Calculated properties

AM05 predicts that Ni4SeTe3 [P-6m2] (remark: doubtful: the average over energy may be far from the value at the Fermi level itself, and can even change the other way) has an average DOS within approximately ±0.4 eV of the Fermi level of 0.681 states/eV per atom.
SevenNet-0 (machine-learned potential) gives Zr10SiAsSb6 [P-31m] (uniaxial [0001] strain of -1%) a mean atomic volume of 21.3 Å³ per atom.
LDA gives Nb4HfC2N3 [R3m] an average DOS within approximately ±0.2 eV of the Fermi level of 0.392 states/eV per atom.
HSE06@PBE gives GaPO4 (gallium(III) phosphate) [I-4] (uniaxial [110] strain of +2.4%) a theoretical smallest valence-to-conduction band gap at the same k-point of 6.985 eV. In the lab, unstrained GaPO4 (P3121) shows a band gap of 7.1 eV.